Task: estimate the r2SCAN result for ZrRhCu (space group #129).
Answer: average interband ε_2 from 800 to 2500 nm 24.4, mean absorption cross section per unit volume of a small sphere in water at wavelengths from 700 to 1350 nm 7.3 μm² per μm³ and mean absorption cross section per unit volume of a small sphere in water at wavelengths from 400 to 700 nm 10.1 μm² per μm³

Q: What does r2SCAN give for a (20-1) slab of LaAu2Al3 (space group #12)?
A: The vacuum work function is 3.78 eV.

Task: estimate the r2SCAN result for V3N2 (space group #167).
Answer: electron-phonon resistivity at 300 K 54.4 μΩ cm

Q: What does r²SCAN+U, at 300 K with vibrations give for HoCrO4 (space group I41/amd)?
A: The vibrationally corrected r²SCAN+U equilibrium volume at 300 K is 13.04 A^3/atom.
Measurements on it find a volume of 13.21 Å³/atom (diffraction).

Q: What does HSE06 give for AgGa3As2Se2 (space group #115)?
A: The theoretical band gap is 0.94 eV.

Task: estimate the optB86b-vdW result for Sn5Se6 (space group #166).
Answer: ρ_calc 6.02 g/cm^3, E_hull (compound itself excluded from the hull) 9 meV per atom and density of states at the Fermi energy 0.44 per eV per atom

Task: estimate the r²SCAN+DMFT at 600 K with a fixed double counting, paramagnetic, from the conductivity under 0.5 eV result for TiMo3Mn2B4 (space group #38).
Answer: ħω_p (DMFT, σ(ω) integrated from 0 to 0.5 eV) 4.74 eV

Q: What does r2SCAN give for the (110) surface of Sr2GaNbO6 (space group I4/m)?
A: The surface energy is 1.29 J m⁻².